Task: estimate the revM11 result for In2AlN3 (indium aluminum nitride) in P3m1 (-1.5% uniaxial strain along [0001], other dimensions held).
Answer: calculated bandgap energy 6.91 eV

When unstrained Cu2ZnSnSe4 (I-4) is measured, the band gap is 1.0 eV (direct).
Task: estimate the HISS result for stannite-type CZTSe (-2.4% uniaxial strain along [110], other dimensions held).
Answer: calculated bandgap energy 1.21 eV

Q: What does HSE06 give for BaAu2O4 (barium gold oxide) in I4_1/a (-1.2% uniaxial strain along [001])?
A: The calculated bandgap energy is 3.17 eV.

Task: estimate the LDA result for vanadium phosphide (VP) in P6_3/mmc (started as wurtzite).
Answer: calculated bandgap energy 0.00 eV

Task: estimate the PBEsol result for InGa2Se2 (indium gallium selenide) in R3m.
Answer: calculated bandgap energy 0.00 eV

Q: What does optPBE-vdW give for ordered K0.25Rb0.75SrAs in I4mm?
A: The calculated bandgap energy is 0.83 eV.

Q: What does DD-r2SCANH give for YNaSSe in Cmmm?
A: The calculated bandgap energy is 3.15 eV.

Task: estimate the HSE06 result for MgLi2SiTe4 in I-42m.
Answer: calculated bandgap energy 2.29 eV

Q: What does optB88-vdW give for SrGaB2O6 in R-3 (+0.5% biaxial strain in the (0001) plane)?
A: The calculated bandgap energy is 0.00 eV.

Measurements on SrFeO3 (Pm-3m) find a band gap of 0.0 eV (film, ellipsometry).
Task: estimate the HSE06 result for perovskite strontium ferrate(IV) (+3% biaxial strain in the (110) plane, other dimensions held).
Answer: calculated bandgap energy 0.00 eV

Task: estimate the r2SCAN+SOC result for Ba3Ca in Fm-3m.
Answer: calculated bandgap energy 0.00 eV

Task: estimate the HSEsol result for Al2Ga2SiO8 in C2/m.
Answer: calculated bandgap energy 5.27 eV

Q: What does B1WC give for cobalt metasilicate (CoSiO3) in Pmma?
A: The calculated bandgap energy is 2.76 eV.

Q: What does HSE06 give for K2Na2OSe in P4mm?
A: The calculated bandgap energy is 2.80 eV.

Task: estimate the TASK result for PbSnTe2 (lead tin telluride) in R3m (-2.4% uniaxial strain along [1-100]).
Answer: calculated bandgap energy 0.73 eV

Q: What does HSE06 give for ordered In0.5Ga0.25Al0.25Se in C2 (+4.5% biaxial strain in the (001) plane)?
A: The calculated bandgap energy is 1.92 eV.

Task: estimate the PBEsol result for CaMg2P2 in P-3m1 (-3.6% uniaxial strain along [0001]).
Answer: calculated bandgap energy 1.00 eV

In experiments on SrSnO3 (Pnma), the band gap is 4.1 eV.
Q: What does HSE06 give for strontium stannate (SrSnO3) in R-3?
A: The calculated bandgap energy is 4.47 eV.

Task: estimate the HISS result for WMo5 in C2/m.
Answer: calculated bandgap energy 0.00 eV

Task: estimate the HSE06 result for ordered Sc0.5Al0.5N in Pmmn (-1.5% uniaxial strain along [100]).
Answer: calculated bandgap energy 1.88 eV

Q: What does r2SCANh give for LiGaSSe in I2_12_12_1 (-3% biaxial strain in the (010) plane, other dimensions held)?
A: The calculated bandgap energy is 3.96 eV.

Task: estimate the HISS result for W2Mo in Cmcm.
Answer: calculated bandgap energy 0.00 eV

Q: What does optB86b-vdW give for Zr6InGa2N3 (zirconium indium gallium nitride) in C2/m?
A: The calculated bandgap energy is 0.00 eV.

When unstrained CdTe (cubic, F-43m) is measured, the band gap is 1.45 eV.
Q: What does SCAN+rVV10 give for cadmium telluride (CdTe) (+4.5% uniaxial strain along [110], other dimensions held)?
A: The calculated bandgap energy is 0.76 eV.

Task: estimate the r2SCAN0 result for ordered BeHgS0.5Te1.5 in Pmm2 (-3% biaxial strain in the (001) plane, other dimensions held).
Answer: calculated bandgap energy 1.97 eV

Task: estimate the HISS result for chalcopyrite-type CuPN2 (-2.4% uniaxial strain along [001]).
Answer: calculated bandgap energy 3.96 eV

Q: What does HSE06 give for ordered Sn0.5Ge0.25Si0.25 in P-4m2 (at 2 GPa)?
A: The calculated bandgap energy is 0.68 eV.

Q: What does GW (G0W0@PBEsol) give for Sr2KTl3O4 (strontium potassium thallium oxide) in Cm?
A: The calculated bandgap energy is 2.26 eV.

Task: estimate the PBEsol result for TiCuZnGe in Pmmm.
Answer: calculated bandgap energy 0.00 eV

Task: estimate the PBEsol+DMFT result for Rh2CuAl intermetallic in P4/mmm.
Answer: calculated bandgap energy 0.00 eV

Q: What does evGW0@r2SCAN give for CsLiI2 in P4/nmm (+1.5% uniaxial strain along [001])?
A: The calculated bandgap energy is 5.83 eV.

Task: estimate the HISS result for Sn4GeTe5 in I4 (+3.38% shear strain between [100] and [001]).
Answer: calculated bandgap energy 0.51 eV